{"formula": "monoclinic Ba(IO3)2·H2O", "sg": "C2/c", "xc": "HSEsol", "unit-cell parameter a [Å]": 13.078, "b [Å]": 7.961, "lattice parameter c [Å]": 8.846, "angle between the a and c axes [deg]": 131.15, "lab value": "b = 7.981 Å (single crystal, 295 K, single-crystal X-ray diffraction, on the paper's own axes)"}
{"formula": "monoclinic yttrium trichloride", "sg": "C2/m", "xc": "PBE+D3", "unit-cell parameter a [Å]": 6.861, "b [Å]": 11.832, "lattice parameter c [Å]": 6.379, "angle between the a and c axes [deg]": 110.89, "lab value": "a = 6.92, b = 11.94, c = 6.44 Å (diffraction, on the paper's own axes)"}
{"formula": "PdSe", "sg": "P42/mbc", "xc": "BLYP", "unit-cell parameter a [Å]": 12.033, "lattice parameter c [Å]": 7.276, "lab value": "a = 11.565, c = 6.998 Å"}
{"formula": "zinc-blende AlP", "sg": "F-43m", "xc": "rVV10", "unit-cell parameter a [Å]": 5.520, "lab value": "a = 5.451 Å (sphalerite, 298 K)"}
{"formula": "L21 Pd2HfGa", "xc": "optB86b-vdW", "unit-cell parameter a [Å]": 6.378}
{"formula": "cubic Laves phase ScNi2", "xc": "LAK", "unit-cell parameter a [Å]": 6.948, "lab value": "a = 6.926 Å (diffraction)"}
{"formula": "orthorhombic Ba2GdInTe5", "sg": "Cmc21", "xc": "HSEsol", "unit-cell parameter a [Å]": 4.523, "b [Å]": 20.110, "lattice parameter c [Å]": 14.068, "lab value": "a = 4.501, b = 20.064, c = 14.078 Å (153 K, diffraction, on the paper's own axes)"}
{"formula": "trigonal Pt2Al3", "sg": "P-3m1", "xc": "PBE+D3", "unit-cell parameter a [Å]": 4.193, "lattice parameter c [Å]": 5.186, "lab value": "a = 4.207, c = 5.173 Å (Ni2Al3 type, powder XRD with LaB6 standard)"}